First-principles data

[r2SCAN+SOC] CsSrF3 [R-3c]: E_form = -3.68 eV per atom
[r2SCAN meta-GGA] RbKTl2Ag4Te4 [C2/m]: me* = 0.10 m0
[DFT (PBEsol)] NaLiIn2O4 [I-4]: direction-averaged hole mass mh (harmonic mean) = 1.045 m0, Hill shear modulus = 21.23 GPa, modulus of elasticity (Hill average) = 57.61 GPa, Γ-point frequency of the computational cell's topmost phonon branch = 595.2 cm-1, Poisson's ratio (Hill) = 0.356, longitudinal sound velocity vl (polycrystalline) = 4.509 km s⁻¹
[DFT-LDA] MgZr3 [I4/mmm] (remark: without LO-TO splitting): top zone-centre optical mode = 275 cm-1
[r2SCAN meta-GGA] LaFe2Si2 [I4/mmm]: minimum optical phonon frequency ω_min at the Γ point (imaginary modes negative) = 134.5 cm-1
[HSE03] V9Ti2Re [Cmmm], +2% equibiaxial strain in (010): volume per atom = 13.9 Å3/atom
[DFT-LDA] La8Se11S [Pm]: calculated band-gap energy = 0.62 eV
[DFT (PBEsol)] MgHg2SSe2 [Immm]: volume per atom = 21.5 Å3/atom
[DFT (PBEsol)] La2PtCuGe2 [P-6m2]: bulk elastic modulus = 93 GPa
[HSE06 hybrid DFT] NbMo [Imma]: volume per atom = 16.5 Å3/atom
[DFT (PBEsol)] Cd2Sc3InO8 [R-3m] (remark: without LO-TO splitting): top zone-centre optical mode = 612 cm-1
[DFT (PBEsol)] Cu2GaBS4 [I-4]: volume per atom = 15.9 Å3/atom
[PET-OMAD-S (machine-learned potential)] ScAu2Sn [I4/mmm] (remark: doubtful): bulk elastic modulus = 105 GPa
[PET-OMAD-S (machine-learned potential)] Mo4AlSnC2 [P-6m2]: E_form = -0.12 eV per atom
[r2SCAN+SOC] Cs3F2Br [P-3m1]: volume per atom = 32.9 Å3/atom
[HSE06 hybrid DFT] InAl2P2As [I-4m2]: calculated band-gap energy = 2.20 eV
[DFT (PBEsol)] Mn4GaAl [Cmmm], -1.2% biaxial strain in the (001) plane: electronic DOS in a window of about ±0.2 eV centered on the Fermi energy = 0.931 states/eV per atom, energy relative to the unstrained structure = 4.656 meV/atom, ⟨σ∥⟩ (tension positive) = -5.788 GPa
[r2SCAN-L] Mg2GeSi [Amm2]: volume per atom = 18.9 Å3/atom
[MS-PBEl] antifluorite Li2O, +0.8% axial strain in the [110] direction: volume per atom = 8.2 Å3/atom [experiment: unstrained Li2O (Fm-3m): volume = 8.22 Å³/atom (diffraction)]
[DFT (PBEsol)] KMgRhCl6 [P312]: E_form = -1.42 eV per atom
[PET-MAD-S 1.6 (machine-learned potential)] RbAg5 [P6/mmm]: bulk elastic modulus = 50 GPa
[r2SCAN+D3(BJ)-ATM] Ga7N2P4As [R3m]: E_form = -0.32 eV per atom
[r2SCAN meta-GGA] Ti2NbMoN2 [Imm2]: E_form = -1.02 eV per atom
[PET-OMat-S (machine-learned potential)] Hf2TiGeO8 [Cmm2]: Tr(κL)/3 at room temperature = 5.185 W m⁻¹ K⁻¹, κl,avg (300 K, no isotope scattering) = 5.199 W m⁻¹ K⁻¹
[r2SCAN0] CuCdAlS3 [Cm]: calculated minimum direct band gap = 2.890 eV
[DFT-LDA] TiVSi [P4/nmm]: minimum optical phonon frequency ω_min at the Γ point (imaginary modes negative) = 165.6 cm-1
[r2SCAN meta-GGA] Li2RaGeSe4 [I-42m], +0.8% biaxial strain in the (001) plane (remark: without LO-TO splitting): top zone-centre optical mode = 285 cm-1
[DFT-LDA] Ni2AuGa [Fm-3m]: E_form = -0.20 eV per atom
[r2SCAN meta-GGA] CsSbCl6 [R-3], +1.2% equibiaxial strain in (0001): unit-cell edge length a = 9.856 Å, lattice constant c = 8.963 Å, crystal density = 3.087 g/cm^3, mean distance to the closest neighbouring atom = 2.553 Å, shortest Cl nearest-neighbour distance = 2.396 Å, longest center-to-vertex distance in the Cl coordination polyhedron = 2.396 Å
[QSGW] w-BN, -4.5% axial strain in the [11-20] direction: calculated minimum direct band gap = 10.49 eV [experiment: BN (hexagonal (h-BN), P63/mmc): smallest direct gap = 6.4 eV (film, 300 K, photocurrent spectroscopy)]
[HSE06 hybrid DFT] Ga2Si2O7 [Fd-3m], cell parameters taken from In2Si2O7: calculated minimum direct band gap = 3.026 eV
[DFT-LDA] TiIr6Rh [Fm-3m] (remark: doubtful): electronic DOS in a window of about ±0.2 eV centered on the Fermi energy = 0.732 states/eV per atom